Calculated properties

Calculations on Ni<sub>3</sub>Pd [No. 25] with LDA yield a magnetic moment per atom of 0.54 μB per atom. In experiments on Ni0.75Pd0.25 (alloy, Fm-3m), the saturation moment per atom is 0.59 μB.

Calculations on Na<sub>6</sub>MnO<sub>5</sub> [No. 107] with r2SCAN yield a magnetic moment per atom of 0.25 μB per atom.

With PBEsol, we obtain for Na<sub>7</sub>MnAs<sub>4</sub> [No. 111] (1 GPa) a magnetic moment per atom of 0.17 μB per atom.

Calculations on rhombohedral TiBiFe2O6 [R3, #146] with PBEsol yield a magnetic moment per atom of 0.01 μB per atom.

With PBE, we obtain for magnetite (Fe3O4) [Fd-3m] (+1.6% biaxial strain in the (001) plane, other dimensions held) a magnetic moment per atom of 0.57 μB per atom. Experiment gives unstrained Fe3O4 (magnetite, Fd-3m) a saturation moment per atom of 0.586 μB (0 K).

Calculations on Mn<sub>4</sub>SeTe<sub>3</sub> [No. 25] ([100]–[001] shear strain: +5.4%) with LDA yield a magnetic moment per atom of 0.00 μB per atom.

Calculations on alpha-MnAs [No. 194] with PBE yield a magnetic moment per atom of 1.45 μB per atom. When it is measured, the saturation moment per atom is 1.7 μB (NiAs type, 0 K).

Calculations on WFe2Al [I4/mmm] with LDA (VWN) yield a magnetic moment per atom of 0.00 μB per atom.

Calculations on filled skutterudite EuRu<sub>4</sub>Sb<sub>12</sub> with PBE+U yield a magnetic moment per atom of 0.40 μB per atom. In experiments on it, the saturation moment per atom is 0.429 μB (filled skutterudite, single crystal, printed per Eu).

Calculations on CrTaO<sub>4</sub> [No. 65] (fixed CrVO<sub>4</sub> cell) with PBE yield a magnetic moment per atom of 0.49 μB per atom.

With PBE, we obtain for HfTiN<sub>2</sub> [No. 187] (-1% isotropic strain within the (10-10) plane) a magnetic moment per atom of 0.16 μB per atom.

With PBE, we obtain for CoZnO<sub>2</sub> [No. 8] a magnetic moment per atom of 0.75 μB per atom.

With PBE, we obtain for WFeB [No. 69] a magnetic moment per atom of 0.00 μB per atom.

Calculations on PtMn [P4/mmm] (+2% uniaxial strain along [001]) with PBEsol yield a magnetic moment per atom of 0.00 μB per atom.

With PBEsol, we obtain for TaV2WO8 [Cmm2] (on the lattice of TaNb2WO8) a magnetic moment per atom of 0.25 μB per atom.

Calculations on MnCoAgSn [No. 216] with SCAN yield a magnetic moment per atom of 1.48 μB per atom.

With revPBE, we obtain for Fe<sub>4</sub>PbSi<sub>3</sub> [No. 146] a magnetic moment per atom of 0.52 μB per atom.

With LDA, we obtain for VNbSe4 [P-6m2] (+1.6% biaxial strain in the (0001) plane) a magnetic moment per atom of 0.14 μB per atom.

With PBEsol, we obtain for Ir<sub>2</sub>Co<sub>5</sub>Ni [No. 12] (+0.8% [100] uniaxial strain) a magnetic moment per atom of 1.11 μB per atom.

With LAK, we obtain for CaMnFeP<sub>2</sub> [No. 119] (fixed CaMnFeAs<sub>2</sub> cell) a magnetic moment per atom of 1.04 μB per atom.

With PBEsol, we obtain for CoPdGe [No. 129] (fixed TiPdGe cell) a magnetic moment per atom of 0.24 μB per atom.

Calculations on RbInCu2O4 [Amm2] (on the lattice of KInCu2O4) with PBEsol yield a magnetic moment per atom of 0.07 μB per atom.

With PBE, we obtain for MnFePtNi [No. 47] a magnetic moment per atom of 1.80 μB per atom.

With PBE, we obtain for EuNi<sub>2</sub>As<sub>2</sub> [No. 139] (-0.8% isotropic strain within the (001) plane) a magnetic moment per atom of 1.36 μB per atom.

With PBE, we obtain for TiTaO4 [P-4m2] a magnetic moment per atom of 0.14 μB per atom.

With BLYP, we obtain for Co<sub>3</sub>Cu<sub>2</sub> [No. 164] (+1.2% [0001] uniaxial strain) a magnetic moment per atom of 0.91 μB per atom.

With PBE+U, we obtain for BaSrCoNiO<sub>5</sub> [No. 47] (4 GPa) (remark: doubtful: the run may have ended in a false, metastable or unconverged electronic or spin state) a magnetic moment per atom of 0.55 μB per atom.

With r2SCAN, we obtain for hcp Ni [No. 194] a magnetic moment per atom of 0.74 μB per atom. Experiment gives Ni (fcc, Fm-3m) a saturation moment per atom of 0.6 μB.

With r2SCAN, we obtain for Cs2Sb2Fe2O7 [P-3m1] a magnetic moment per atom of 0.00 μB per atom.

Calculations on La<sub>2</sub>FeBiO<sub>6</sub> [No. 148] with r²SCANh (remark: not the ground state) yield a magnetic moment per atom of 0.50 μB per atom.

Calculations on CuInF<sub>4</sub> [No. 166] with revTPSS yield a magnetic moment per atom of 0.03 μB per atom.

Calculations on TlCdVO4 [Cmcm] with r2SCAN yield a magnetic moment per atom of 0.00 μB per atom.